optB88-vdW run on stannite CZTSe, Ga at the Sn position (Ga(Sn)), site fraction 1/4 finished: calculated gap between filled and empty levels = 0.000 eV
PBEsol run on AlKTe₂(101) [I4/mcm], 10.7 Å thick layer finished: electron affinity = 2.89 eV
LDA (VWN) run on PdAu3 [I4/mmm], (100) surface, 8.1 Å film finished: density of states within about 0.2 eV of the Fermi level = 0.357 states/eV per atom
optB88-vdW run on BaSnPCl [R3m], sheet, 2 layers (remark: doubtful) finished: electron affinity = 3.74 eV
PET-OMat-S (machine-learned potential) run on FePtNi [P3m1] finished: shear modulus (Hill average) = 84.04 GPa, Young's modulus (Hill average) = 220.3 GPa, elastic constant C11 = 333.4 GPa, elastic constant C12 = 143.2 GPa, elastic constant C13 = 112.0 GPa, elastic constant C33 = 345.9 GPa
WC run on hexagonal-diamond germanium(0001) [P6₃/mmc], hydrogen-terminated film, 13.2 Å thick (remark: doubtful: it includes the strain energy of another functional's geometry) finished: surface energy relative to the bulk and H2 molecules = 0.219 J/m²
PBEsol run on WMoIn2As2 [C2/m], (010) surface, 8.3 Å film finished: density of states within about 0.2 eV of the Fermi level = 0.632 states/eV per atom
PBE run on NiZnTe₂(101̄0) [P3̄m1], 14.6 Å thick layer finished: density of states within about 0.2 eV of the Fermi level = 0.587 states/eV per atom
AM05 run on Si3C [P-4m2], neutral C-on-Si antisite (next to 2 C), under +1.2% of biaxial strain in the (001) plane, 32-atom cell, C-rich (remark: doubtful: it includes the strain energy of another functional's geometry) finished: formation energy = 2.61 eV
rSCAN run on Sn₂ZrSeS₅, 2D slab (remark: doubtful: it includes the strain energy of another functional's geometry) finished: energy of mixing from ZrSn2S6 and ZrSn2Se6 as such sheets = -5.231 meV/atom
LDA run on calcite-type indium orthoborate [R3̄c] finished: calculated band gap = 2.43 eV [measured: band gap 5.3 eV (calcite type, powder)]
r²SCAN run on NiCoFe [I4mm] finished: magnetic moment = 1.77 μB/atom [measured: Fe0.333Co0.333Ni0.333 (alloy, Fm-3m): saturation moment per atom 1.702 μB (5 K, SQUID magnetometry)]